* Hf2ZrTi2S10 [P3m1], Br substituting for S (site 8 of 10), 1 in 30: mTASK (remark: doubtful) net μ_spin per cell 0.372 μ_B, maximum atom-resolved spin moment 0.119 μ_B
* stishovite (SiO2) [P42/mnm], Cr substituting for Si, 1 in 16: r²SCAN substitution energy 2.73 eV
* tetragonal La4Ag2O [I4/mmm, tetragonal], (100) surface plane, 12.4 Å thick: GGA-PBEsol vacuum work function 2.63 eV
* tetragonal Pb3SnSe4 [I4/mmm, tetragonal], (100) surface plane, 6.1 Å thick: HISS calculated E_gap 1.82 eV
* hexagonal Ru2B3 [P63/mmc, hexagonal], nickel substitutional on ruthenium (NiRu), substituted fraction x = 1/16: GGA-PBEsol N(E) within ~0.4 eV of E_F 0.235 states/eV per atom
* tetragonal Au2SiTe4 [I-42m, tetragonal], (101) surface plane, 5.2 Å thick: HSE N(E) within ~0.2 eV of E_F 0.490 states/eV per atom
* RbClF [I4/mmm]: GGA-PBEsol formation energy from the elements -1.87 eV per atom
* monoclinic Zr2Sn2S7Se [Pm, monoclinic], 2D slab, 1 ML: r2SCAN+rVV10 formation energy from the elements -1.08 eV per atom
* ScAgCuIn [F-43m]: HSE N(E) within ~0.4 eV of E_F 0.278 states/eV per atom
* GaAl2AsSb2 [I-4m2], (100) surface, 4.2 Å film: TASK E_vac − E_VBM 5.21 eV
* rhombohedral La2Pd6Al [R-3m, rhombohedral]: DFT-LDA N(E) within ~0.2 eV of E_F 0.337 states/eV per atom
* monoclinic Ba2SrCaSe4 [P2/m, monoclinic], sulfur substitutional on selenium (SSe) (next to 3 Ba, 2 Ca and 1 Sr), substituted fraction x = 1/24: HSE substitution energy -0.03 eV
* monoclinic Pt2CoCu4 [C2/m, monoclinic]: r²SCAN N(E) within ~0.4 eV of E_F 0.452 states/eV per atom, spin polarization near E_F -27.17 %, maximum atom-resolved spin moment 2.005 μ_B
* cubic HfZrMoIr [F-43m, cubic], (110) surface plane, 6.9 Å thick: HSE N(E) within ~0.2 eV of E_F 0.874 states/eV per atom
* hexagonal Ga2S3, aluminum substitutional on gallium (AlGa) (site 2 of 2), substituted fraction x = 1/12: SCAN0 calculated largest energy gap near the Fermi level 3.954 eV, calculated energy gap between occupied and unoccupied states 3.954 eV; vs lab value: undoped Ga2S3 (monoclinic, Cc): band gap 3.05 eV (single crystal, 300 K, thermoreflectance)
* orthorhombic ordered LaAs0.8Sb0.2 [Immm, orthorhombic]: r²SCAN N(E) within ~0.4 eV of E_F 0.109 states/eV per atom
* ScInMnSe3 [Cmcm], (110) surface, 11.1 Å film: r²SCAN (remark: not the ground state) N(E) within ~0.2 eV of E_F 0.091 states/eV per atom, spin polarization near E_F -46.54 %, maximum atom-resolved spin moment 4.223 μ_B
* tetragonal LaNiCuSi2 [I-4m2, tetragonal], (100) surface plane, 4.1 Å thick: HSE calculated E_gap 0.00 eV
* tetragonal TiPt7 [I4/mmm, tetragonal], (100) surface plane, 9.7 Å thick: GGA-PBEsol vacuum work function 5.38 eV
* tetragonal WPtAu [P4/nmm, tetragonal], (100) surface plane, 6.9 Å thick: GGA-PBEsol γ_surf 2.45 J/m^2
* triclinic Si7Ge3Sn4 [P1, triclinic], neutral germanium vacancy (VGe) (next to 3 Si and 1 Sn), periodic cell with 28 atoms: r²SCAN (remark: doubtful: the result may have an error that comes from the set-up or the analysis) mean outward relaxation of the nearest neighbours around the defect -0.520 Å
* tetragonal BaAg2Sn2 [I4/mmm, tetragonal], lanthanum substitutional on barium (LaBa), substituted fraction x = 1/5: vdW-DF3-opt2 N(E) within ~0.4 eV of E_F 0.379 states/eV per atom
* cubic HfNbMnCo [F-43m, cubic], neutral manganese antisite on the cobalt site (MnCo), 32-site supercell, all Δμ = 0 relative to the elemental phases: r²SCAN formation enthalpy 0.45 eV
* monoclinic La2Cu2O5 [C2/m, monoclinic], (100) surface plane, 12.2 Å thick: r²SCAN γ_surf 0.61 J/m^2